Calculated properties

1. lead tetrafluoride (PbF₄) [I4/mmm]: G0W0 with spin-orbit coupling calculated band gap 5.0 eV
2. Ba2LaGaO5 [Pbcm]: DD-r²SCANH with spin-orbit coupling calculated band gap 6.3 eV
3. CaTa₂N₄ [Pnma]: HSE06 hybrid DFT calculated band gap 1.9 eV
4. gallium(III) telluride (Ga₂Te₃) [Cc]: GW (G0W0 from r²SCAN) calculated band gap 1.6 eV [experiment: Ga2Te3 (defect zincblende, F-43m): band gap = 1.35 eV]
5. BiAlO3 [Cmcm]: HSE06 hybrid DFT calculated band gap 3.6 eV
6. CsAgTe [P4/nmm]: HSE06 hybrid DFT calculated band gap 1.8 eV
7. KSbCl₂F₂ [C2/c]: HSE06 hybrid DFT calculated band gap 4.7 eV
8. ordered Na₀.₅Li₁.₅S [P4/nmm]: r²SCAN+rVV10 calculated band gap 3.6 eV
9. Rb3TaS4 [Pnma]: DD-r²SCANH with spin-orbit coupling calculated band gap 5.0 eV
10. LaPd₂B₂C [I4/mmm]: r2SCAN meta-GGA calculated band gap 0.0 eV [experiment: band gap = 0 eV (LuNi2B2C type, a metal, no gap)]
11. PrPtCd₄ [Cmcm]: r2SCAN meta-GGA (remark: 4f levels left out) calculated band gap 0.0 eV
12. NaGeNbO₅ [Cc]: G0W0 with spin-orbit coupling calculated band gap 5.5 eV
13. Pd₂TiTe₂ [I4̄2d]: HSE06 hybrid DFT calculated band gap 0.6 eV
14. ScMg4 [R-3m]: r2SCAN meta-GGA calculated band gap 0.0 eV
15. Bi2Al4O9 [Pbam]: HSE06 hybrid DFT calculated band gap 4.1 eV
16. Mo₃O₆(BO₃)₂ [P31m]: r2SCAN meta-GGA calculated band gap 2.5 eV
17. RbGaSn₂O₆ [C2/m]: an optimally tuned hybrid with spin-orbit coupling calculated band gap 5.1 eV
18. sodium peroxide (Na₂O₂) [P6₃/mmc]: HSE06 hybrid DFT calculated band gap 4.0 eV
19. niobium dioxyfluoride (NbO₂F) [Cc]: HSE06 hybrid DFT calculated band gap 3.5 eV [experiment: NbO2F (alloy, Pm-3m): band gap = 3.2 eV]
20. Mo₂ReTc [P4₂/mmc]: r2SCAN meta-GGA calculated band gap 0.0 eV
21. Li₅Al₃Si₂As₂ [I4̄m2]: HSE06 hybrid DFT calculated band gap 1.0 eV
22. Ba₂MgF₆ [P3̄m1]: r2SCAN meta-GGA calculated band gap 8.2 eV
23. Na2PdTe2 [Cmc21], start: r²SCAN: GW (G0W0 from r²SCAN) calculated band gap 1.3 eV
24. LiCdGa4 [P-6m2]: r2SCAN meta-GGA calculated band gap 0.0 eV
25. LiCaAs [Pnma]: HSE06 hybrid DFT calculated band gap 1.8 eV
26. ordered Cs₀.₅Rb₀.₅N₃ [R3̄m]: HSE06 hybrid DFT calculated band gap 5.0 eV
27. NiAs-type barium oxide [P6₃/mmc]: HSE06 hybrid DFT calculated band gap 3.6 eV [experiment: BaO (Fm-3m): band gap = 4.2 eV (single crystal)]
28. lithium nitride (Li₃N) [P6/mmm]: HSE06 hybrid DFT calculated band gap 2.0 eV [experiment: band gap = 2.2 eV (300 K)]
29. Cs2HfCl6 [P-3m1]: HSE06 hybrid DFT calculated band gap 5.6 eV [experiment: Cs2HfCl6 (Fm-3m): optical gap = 5.6 eV (powder, photoluminescence excitation maximum of the intrinsic 375 nm emission)]
30. HfP₂S₆ [Fdd2]: r²SCAN+rVV10 calculated band gap 2.6 eV
31. Li₃Be₂I₇ [C2]: HSE06 hybrid DFT calculated band gap 4.8 eV
32. Cs2ZnSiO4 [I-4]: HSE06 hybrid DFT calculated band gap 5.8 eV